Ba7Fe6S14 (C2/c): theory against experiment

### Volume
| source | value | notes |
|---|---|---|
| r2SCAN+rVV10 | 25.28 Å³/atom | calculated |
| experiment | 25.48 Å³/atom | diffraction |